First-principles data

MgMnO3 [Cmcm], on the lattice of MgVO3 | GGA-PBEsol | maximum site-projected spin moment: 2.523 μB [experiment: unstrained MgMnO3 (R-3): ordered moment = 2.527 μB (for Mn, 3 K, powder neutron diffraction)]
CrO<sub>2</sub>Sn [P6<sub>3</sub>/mmc, #194], AFM ↑↓↑↓ | GGA-PBEsol | maximum site-projected spin moment: 2.830 μB | magnetic energy difference ΔE vs. the FM-start calculation: 3.466 meV per Cr atom | density of states N(E) averaged over approximately E<sub>F</sub> ± 0.4 eV: 0.183 states/eV per atom
Br<sub>2</sub>Cl<sub>4</sub>CsMnRb [I-4m2, #119] | r²SCAN | maximum site-projected spin moment: 3.138 μB
CoMn2VO6 [P1], on the lattice of CoMn2NbO6 | HSE (remark: doubtful) | maximum site-projected spin moment: 3.885 μB
CoIn<sub>2</sub>O<sub>6</sub>Si [R3, #146], constrained to the CoIn<sub>2</sub>GeO<sub>6</sub> lattice | HSE | maximum site-projected spin moment: 2.730 μB
BaCaMnO<sub>4</sub> [I4mm, #107], +1.5% uniaxial strain parallel to [001] | r²SCANh | maximum site-projected spin moment: 2.643 μB
GdTe<sub>2</sub> [P4/nmm, #129] | N12-SX | maximum site-projected spin moment: 6.877 μB
RaCrS2 [P4/nmm], spins alternating (100) planes | GGA-PBEsol | maximum site-projected spin moment: 3.122 μB | E − E(FM start): -3.90 meV per Cr atom